First-principles data

## SnGeSi2O8 (space group C2)
GGA-PBEsol results
bulk modulus: 14 GPa

## In5B2AlP8 (space group Pm)
PET-OMAD-S (machine-learned potential) results
bulk modulus: 77 GPa

## Co2Ta5NbS12 (space group P321)
PET-OMat-S (machine-learned potential) results
bulk modulus: 80 GPa

## Pd4Sb4Te3Se (space group R3)
PET-MAD-S 1.6 (machine-learned potential) results
bulk modulus: 74 GPa

## Nb2VCN2 (space group I4/mmm)
PET-OMat-S (machine-learned potential) results
bulk modulus: 262 GPa

## zinc-blende SiGe
GFN1-xTB (tight binding) results
bulk modulus: 76 GPa

## MgSn3O4 (space group Amm2)
rVV10 results
bulk modulus: 34 GPa

## NiCuAl (space group Cm)
EAM (force field) results
remark: doubtful: it relaxed to a cell whose proportions differ from the given one's by over 8%
bulk modulus: 70 GPa

## Ga2AlInO6 (space group Cm)
SevenNet-l3i5 (machine-learned potential) results
bulk modulus: 146 GPa

## beta′-MgAg
SevenNet-l3i5 (machine-learned potential) results
bulk modulus: 63 GPa
experiment: bulk modulus 66.2 GPa (single crystal, 250 K, adiabatic)

## Al4GeO8 (space group C2/m)
MACE-MPA-0 (machine-learned potential) results
bulk modulus: 169 GPa

## CdAlCrS4 (space group Imma)
PET-OMat-S (machine-learned potential) results
bulk modulus: 80 GPa

## In6AsSb5 (space group Cm)
PET-OMat-S (machine-learned potential) results
bulk modulus: 40 GPa

## Ba4BiSb (space group I4mm)
PET-MAD-S 1.6 (machine-learned potential) results
bulk modulus: 25 GPa

## Sr4Sn2BiSbP4 (space group I4mm)
PET-OMat-S (machine-learned potential) results
bulk modulus: 41 GPa

## HfTiV2O8 (space group Pm)
PET-OMat-S (machine-learned potential) results
bulk modulus: 82 GPa